{"compound": "Cu3Au-type TiPt₃", "method": "EAM (force field)", "atomic volume [Å^3/atom]": 15.5, "experiment": "volume = 14.80 Å³/atom (diffraction)"}
{"compound": "MgV₂Cl₆", "space_group": "C2/m", "method": "r2SCAN+D3(BJ)", "remark": "not the ground state", "atomic volume [Å^3/atom]": 21.7}
{"compound": "InAl₄P₄As", "space_group": "Imm2", "method": "DFT (PBEsol)", "atomic volume [Å^3/atom]": 21.8}
{"compound": "SrPo", "space_group": "Fm-3m", "method": "hybrid DFT (HSE06)", "atomic volume [Å^3/atom]": 40.1, "experiment": "volume = 39.23 Å³/atom (diffraction)"}
{"compound": "LaNiBi", "space_group": "F4̄3m", "method": "r2SCAN+rVV10", "atomic volume [Å^3/atom]": 24.7}
{"compound": "PtRh₂CoAl₄", "space_group": "C2/m", "method": "DFT (r2SCAN)", "atomic volume [Å^3/atom]": 13.1}
{"compound": "NbVRu2", "space_group": "P4/mmm", "method": "r2SCAN+rVV10", "atomic volume [Å^3/atom]": 14.5}
{"compound": "Y2PbTe4", "space_group": "C2/m", "method": "DFT (PBEsol)", "atomic volume [Å^3/atom]": 35.1}